1. rhombohedral SnSi₄ (#160), +2.4% biaxial strain in the (0001) plane: SevenNet-0 (machine-learned potential) volume 23.5 Å³/atom
2. orthorhombic PtSi, -3.6% biaxial strain in the (001) plane: DFT (PBE) volume 14.8 Å³/atom; vs lab value: unstrained PtSi (Pnma): volume 14.95 Å³/atom (diffraction)
3. Y2Sc3N5 (R-3m), -2.25% biaxial strain in the (10-10) plane: SevenNet-l3i5 (machine-learned potential) volume 12.4 Å³/atom
4. trigonal Ge₂InBiTe₅ (#164): rev-vdW-DF2 volume 30.4 Å³/atom